DFT results

Q: What does DFT-HSE06 give for CoW2 in Cmcm, No. 63?
A: The D(E) averaged from about 0.2 eV below to about 0.2 eV above EF is 0.403 states/eV per atom.

Q: What does DFT-r2SCAN give for chromium monosilicide (CrSi) in P213, No. 198 (+1.5% equibiaxial strain in (110))?
A: The V/N is 12.1 Å^3/atom.
As measured, unstrained CrSi (P213) has a volume of 12.33 Å³/atom (diffraction).

Q: What does PBEsol+DMFT give for PdNi2B in Cmcm?
A: The max. long-lived d moment (PM state) is 0.086 μ_B, the largest equal-time local magnetic moment of any d shell is 1.033 μ_B and the ratio of the quasiparticle effective mass to the band mass is 1.374.

Q: What does vdW-DF2 give for Co7Ti in P-6m2, No. 187 (remark: doubtful)?
A: The D(E) averaged from about 0.2 eV below to about 0.2 eV above EF is 1.077 states/eV per atom, the DOS spin polarization near EF is -62.70 % and the maximum spin magnetic moment on a single atom is 1.514 μ_B.

Task: estimate the PET-MAD-S 1.6+D3(BJ) (machine-learned potential) result for Mo3S2Te4 in P3m1, No. 156 (at a pressure of 4.5 GPa).
Answer: V/N 21.1 Å^3/atom

Task: estimate the HISS+SOC result for Pt6GaGe in I-42m (-0.8% biaxial strain in the (001) plane).
Answer: calculated band-gap energy 0.00 eV

Task: estimate the DFT-PBEsol result for BNT (NaBiTi2O6) in C2/c, No. 15.
Answer: hole eff. mass (directional harmonic avg.) 3.444 mₑ, Hill-averaged shear modulus GH 22.11 GPa, Hill-averaged Young's modulus 58.33 GPa, Voigt-Reuss-Hill Poisson ratio ν_VRH 0.319 and longitudinal sound speed in the polycrystalline material 4.259 km/s

Task: estimate the DFT-r2SCAN result for Pb3Y2MoO9 in P-3m1.
Answer: formation energy per atom -2.34 eV/atom